DFT results

Compound & Symmetry & measured & Method & Remark & Result \\
\hline
LiMnWCl₆ & R3 & - & r2SCAN+U & the magnetic order is undecided & net magnetic moment μ 0.22 μ_B/atom \\
HgSc₂Se₄ & P1̄ & - & r2SCAN+rVV10 & - & net magnetic moment μ 0.00 μ_B/atom \\
YMnZn & P-62m & - & r²SCAN & - & highest magnetic moment on any atom 4.12 μB; magnetization 0.27 T; magnitude of the spin polarization at the Fermi level 21 %; FM stabilisation energy against the most favourable competing order -75 meV per magnetic atom \\
palmierite-type Sr₃V₂O₈ & - & - & PBE & - & crystallographic density D_x 4.34 g/cc; signed distance to the hull of all other phases (positive above) -78 meV/atom; cohesive energy 6.00 eV/atom \\
Mg2MnN3 & Cmc21 & - & r²SCAN & - & ΔH_f -0.72 eV/atom \\
NaLiSiO₃ & P2₁ & - & r²SCAN & - & net magnetic moment μ 0.00 μ_B/atom \\
TaRhB & Pnma & - & r²SCAN & - & crystallographic density D_x 13.35 g/cc; signed distance to the hull of all other phases (positive above) 112 meV/atom; cohesive energy 7.15 eV/atom; DOS at E_F 0.62 per eV per atom \\
Na6MgSe4 & P63mc & - & r²SCAN & - & computed smallest direct gap 2.65 eV \\
TlSe-type TlInTe₂ & - & band gap = 0.86 eV (indirect) & HSE06 & - & computed band gap 1.17 eV \\
Rb₃VO₄ & P2₁ & - & HSE06 & - & computed band gap 5.62 eV \\
cubic SnTe & - & formation enthalpy = -60.7 kJ/mol (298 K) & the RPA on formation and cohesion (on PBEsol's orbitals) & from white Sn & RPA-calculated E_form -0.31 eV/atom \\
CuFe₂O₄ & P2₁/m & - & r²SCAN & - & V/N 10.7 Å3/atom \\
PdAu & I41/amd & - & r2SCAN+rVV10 & - & net magnetic moment μ 0.00 μ_B/atom \\
Cs2KCr3F12 & R-3m & - & r²SCAN & - & crystallographic density D_x 3.89 g/cc; signed distance to the hull of all other phases (positive above) -5 meV/atom; cohesive energy 4.45 eV/atom \\
FePdOCl3 & C2/m & - & r2SCAN+U+rVV10 & - & net magnetic moment μ 0.00 μ_B/atom \\
Cs₃Fe₂Cl₉ & P6₃/mmc & ordered moment = 4.23 μB (hexagonal, for Fe, 1.6 K, powder neutron diffraction) & r2SCAN+U+rVV10 & - & highest magnetic moment on any atom 4.01 μB; magnetization 0.00 T; FM stabilisation energy against the most favourable competing order -5 meV per magnetic atom \\